Computed values

Compound  Space group  Case  Functional  Remark  Top optical phonon [cm⁻¹]  observed
Pd2BaP2  P4/mmm, tetragonal  -  PET-OMat-S (machine-learned potential)  without LO-TO splitting  292  -
VInO2S2  Cmmm, orthorhombic  -  PET-MAD-S 1.6 (machine-learned potential)  without LO-TO splitting  649  -
Al2NP  P3m1  -  DFT-r2SCAN  without LO-TO splitting  665  -
3R-MoS2  R3m, rhombohedral  at a pressure of 4 GPa  PBE+D3(BJ)  without LO-TO splitting  470  MoS2 (P63/mmc) at ambient pressure: highest zone-centre phonon = 470 cm⁻¹ (300 K, infrared reflectivity)
B2 AlRh  Pm-3m, cubic  at a pressure of 3 GPa  DFT-PBE  without LO-TO splitting  287  -
Ni3Sb  P63/mmc  +1% biaxial strain in the (0001) plane  DFT-PBEsol  without LO-TO splitting  269  -
ReO3-type WO3  -  under uniaxial strain of +1.6% in the [001] direction  DFT (LDA)  without LO-TO splitting  602  -
WSSe  P-6m2, hexagonal  -  PBE+D3(BJ)  without LO-TO splitting  424  WSSe (P3m1): highest zone-centre phonon = 422 cm⁻¹ (film, 1 layer, 10 K, Raman)
CdSn3O4  P4mm  -  rVV10  without LO-TO splitting  497  -
MgCaCl4  C2/m, monoclinic  under uniaxial strain of +2% in the [010] direction  PBE+D3(BJ)  without LO-TO splitting  314  -
CuAlTi2O6  R3  -3% uniaxial strain along [1-100], other dimensions held  rigid-ion Morse (force field)  without LO-TO splitting  878  -
orthorhombic ZnCl2  -  -  PBE+D3(BJ)  without LO-TO splitting  304  -
rock salt LaSb  -  biaxially strained by +1.5% in the (001) plane  DFT-PBEsol  without LO-TO splitting  136  -
TiBaO3  Amm2, orthorhombic  -  DFT-PBEsol  without LO-TO splitting  514  highest zone-centre phonon = 532 cm⁻¹ (Raman scattering)
Zr2HfCN2  P-3m1, trigonal  -  PET-OMat-S (machine-learned potential)  without LO-TO splitting  589  -
RhCu5Al6  Pmmm  -  MACE-MPA-0 (machine-learned potential)  without LO-TO splitting  333  -
SnZnCs6S6  Cm, monoclinic  -  PET-MAD-S 1.6 (machine-learned potential)  without LO-TO splitting  347  -
CoAg  P4/nmm  -  EAM (force field)  without LO-TO splitting  257  -
NiSe  P42/mmc, tetragonal  +3% strain along the [001] axis, no transverse cell relaxation  DFT-r2SCAN  without LO-TO splitting  295  -
LaCuOTe  P4/nmm  -  DFT-r2SCAN  without LO-TO splitting  411  -
Au2Sc  I4/mmm, tetragonal  -  DFT-PBEsol  without LO-TO splitting  219  -
ZnCdS2  P3m1, trigonal  -  PBEsol+D3  without LO-TO splitting  340  -
Cd2SSe  P3m1, trigonal  at a pressure of 1.5 GPa  PBE+D4  without LO-TO splitting  272  -
VSe2  P-3m1, trigonal  fixed SnSe2 cell  PBE+D3(BJ)  without LO-TO splitting  204  -